1. PtSe2 [No. 58]: PET-MAD-S 1.6 (machine-learned potential) (remark: doubtful: it relaxed to a cell whose proportions differ from the given one's by over 8%) cell volume per atom 20.7 Å³/atom; vs expt.: PtSe2 (P-3m1): volume 20.18 Å³/atom (diffraction)
2. Bi2Au3La3SbH3 [No. 146]: SevenNet-0+D3(BJ) (machine-learned potential) cell volume per atom 21.1 Å³/atom
3. LiO [No. 12], -1.2% uniaxial strain along [010]: DFT-PBEsol cell volume per atom 8.8 Å³/atom; vs expt.: unstrained LiO (P63/mmc): volume 8.37 Å³/atom (diffraction)
4. HfCaSb2 [No. 160]: AM05 cell volume per atom 27.5 Å³/atom